We ran r²SCAN+rVV10 on CuTiS3 (P21/m, no. 11) and found that its volume is 18.7 Å³/atom. When RbTlLi2Cd2Te4 (C222, no. 21) is calculated with r2SCAN, the volume is 31.6 Å³/atom. We ran r2SCAN on PbSn2Se3 (Immm, no. 71) and found that its volume is 28.0 Å³/atom. We ran PET-OMat-S (machine-learned potential) on Ti6ZnGa (Pm-3, no. 200) (under biaxial strain of +1.5% in the (001) plane) and found that its volume is 16.6 Å³/atom. When CuF2 (P42/mnm) is calculated with PBEsol, the volume is 11.2 Å³/atom. Experiment gives CuF2 (P21/c) a volume of 11.57 Å³/atom (diffraction). We ran PBEsol on Ag2InBi3 (Amm2, no. 38) and found that its volume is 25.5 Å³/atom. When Ni2AgIn2 (P3m1) is calculated with r2SCAN, the volume is 16.9 Å³/atom. When beta-tungsten carbide is calculated with SCAN, the volume is 10.3 Å³/atom. As measured, WC (P-6m2) has a volume of 10.38 Å³/atom (300 K, diffraction). We ran rev-vdW-DF2 on TiMoSe2Te2 (C2/m, no. 12) and found that its volume is 23.6 Å³/atom. We ran PBEsol on Mn2GeSe4 (I-42m, no. 121) and found that its volume is 23.9 Å³/atom. In the lab, Mn2GeSe4 (Pnma) shows a volume of 23.35 Å³/atom (diffraction). When Rb2Hg3Pb2S8 (P-1, no. 2) is calculated with r2SCAN, the volume is 29.8 Å³/atom. We ran SevenNet-0 (machine-learned potential) on La2YScO6 (P-6m2, no. 187) and found that its volume is 19.8 Å³/atom. We ran PBEsol on Cd2SnGeAs4 (Ama2) and found that its volume is 26.7 Å³/atom. We ran rev-vdW-DF2 on InGa7Te2Se6 (P3m1, no. 156) (pressure: 2 GPa) and found that its volume is 25.4 Å³/atom. We ran EAM (force field) on NiAgCu6 (P2/m) (at 5 GPa) and found that its volume is 12.1 Å³/atom. We ran EAM (force field) on Ag2Ni5 (I4/mmm, no. 139) and found that its volume is 12.9 Å³/atom. When Co6PtGe4 (P3m1, no. 156) (under biaxial strain of -3% in the (0001) plane) is calculated with PBEsol, the volume is 12.5 Å³/atom. We ran r²SCAN+D4 on C4F6 (R-3m, no. 166) (pressure: 4.5 GPa) and found that its volume is 10.8 Å³/atom. We ran r²SCAN+rVV10 on CoSe2 (C2/m) and found that its volume is 16.9 Å³/atom. Experiment gives CoSe2 (Pa-3) a volume of 16.76 Å³/atom (diffraction). We ran EAM (force field) on FePt5 (P4/mmm, no. 123) and found that its volume is 14.3 Å³/atom. We ran SCC-DFTB (tight binding) on Ag (silver) (Fm-3m, no. 225) (under biaxial strain of +0.75% in the (111) plane) and found that its volume is 19.4 Å³/atom. Experiment gives unstrained Ag (Fm-3m) a volume of 17.06 Å³/atom (diffraction). When Mo2AlN (P63/mmc, no. 194) is calculated with r2SCAN, the volume is 12.7 Å³/atom. We ran PBEsol on MgScInSiO6 (R3, no. 146) and found that its volume is 10.2 Å³/atom. We ran PBEsol on B19 MoIr (Pmma) and found that its volume is 14.5 Å³/atom. Experiment gives it a volume of 14.64 Å³/atom (diffraction). We ran PBEsol on HfFe2Pd9 (P4/mmm) (+1% biaxial strain in the (110) plane) and found that its volume is 14.7 Å³/atom. When BaZr4O9 (Pmmn, no. 59) is calculated with PBEsol, the volume is 15.4 Å³/atom. We ran BEEF-vdW on Pt2Sn3 (P21/m, no. 11) (under biaxial strain of -1.5% in the (010) plane) and found that its volume is 24.0 Å³/atom. In experiments on unstrained Pt2Sn3 (P63/mmc), the volume is 21.08 Å³/atom (diffraction). We ran rMS-RPBEl on TaNbSbO7F (Amm2, no. 38) and found that its volume is 12.3 Å³/atom. We ran PBEsol on TaTiPtAl3 (P-3m1, no. 164) (62% unlike-species pairs, P-3m1 ordering) and found that its volume is 15.3 Å³/atom. When TaPt8 (I4/mmm) is calculated with BEEF-vdW, the volume is 16.0 Å³/atom. We ran r2SCAN on RhLiZnGa (Pm, no. 6) and found that its volume is 13.7 Å³/atom. We ran PET-MAD-S 1.6 (machine-learned potential) on CaTiF6 (calcium hexafluorotitanate) (Fm-3m, no. 225) (under biaxial strain of -1% in the (001) plane) and found that its volume is 17.2 Å³/atom. In the lab, unstrained CaTiF6 (R-3m) shows a volume of 16.99 Å³/atom (diffraction).